Simulation summary

r²SCAN run on CaGdTi3N5 [R3m] finished: bulk modulus B0 = 218 GPa
r²SCAN run on BaZn(CN)4 [P2/c] finished: magnetic moment = 0.0 μB per atom
r²SCAN run on RbIF8 [I4mm] finished: E_f = -1.8 eV atom⁻¹
r²SCAN run on Ca2Cu2ZnGe3 [Amm2] finished: E_f = -0.5 eV atom⁻¹
diffusion Monte Carlo on cohesion (with LDA's fixed nodes) run on zinc-blende beryllium selenide finished: atomisation energy per atom calculated with diffusion QMC = 3.95 eV atom⁻¹; vs measured: cohesive energy 725 kJ/mol (heats of formation)
GGA-PBE run on Ti2VIn [P4_2/mmc] finished: E_f = 0.0 eV atom⁻¹
r2SCANh run on NaLa3ZnO6 [R-3c] finished: average volume per atom = 14 Å^3/atom
r2SCANh run on α-Fe2O3 [R-3c] finished: largest atom-resolved magnetic moment = 3.86 Bohr magnetons, volume magnetization μ0M = 0.00 T, energy advantage of parallel spin alignment over the best alternative arrangement = -284 meV per magnetic atom; vs measured: ordered moment 5 μB (α, corundum, for Fe, approximate, neutron diffraction), saturation magnetisation 0.00276 T (hematite (α), weak parasitic ferromagnetism, approximate)
r²SCAN run on CaCoF6 [R-3] finished: largest atom-resolved magnetic moment = 0.81 Bohr magnetons, volume magnetization μ0M = 0.11 T, energy advantage of parallel spin alignment over the best alternative arrangement = 467 meV per magnetic atom
GGA-PBE run on La2Cu2In [P4/mbm] finished: theoretical density = 7.02 g/cc, energy above the convex hull of competing phases = -7 meV/atom, E_coh per atom = 3.91 eV atom⁻¹, Fermi-level density of states = 0.76 per eV per atom
r2SCAN+rVV10 run on BiCdSe2Br [C2/m] finished: average volume per atom = 27 Å^3/atom; vs measured: BiCdSe2Br (Pnma): volume 27.14 Å³/atom (293 K, diffraction)
r2SCAN+rVV10 run on magnesium indium selenide [R-3m] finished: theoretical density = 4.98 g/cc, energy above the convex hull of competing phases = -13 meV/atom, E_coh per atom = 3.46 eV atom⁻¹